Computed values

formula	space group	theory	result	measured
Al4Se4BrClI2	P1	HSE06+D3(BJ)	theoretical minimum direct band gap 2.852 eV; polycrystalline shear modulus in the Voigt-Reuss-Hill approximation 10.22 GPa; isotropic Young's modulus in the Voigt–Reuss–Hill (VRH) scheme 25.48 GPa; Hill-averaged Poisson ratio 0.246	-
Ni3Ta	Fmmm	PET-OMAD-S (machine-learned potential)	mean atomic volume 11.9 Å^3/atom	Ni3Ta (Pmmn): volume = 12.22 Å³/atom (diffraction)
Hf2GeSb3	P-4m2	r2SCAN meta-GGA	calculated density 9.873 g/cc; average nearest-neighbor distance 2.917 angstrom; length of lattice vector a 3.942 angstrom; unit-cell parameter c 8.604 angstrom; mean distance between the germanium site and the 8 closest atoms 2.878 angstrom	-
IrBaCsH6	F-43m	r2SCAN meta-GGA	mean atomic volume 16.3 Å^3/atom	-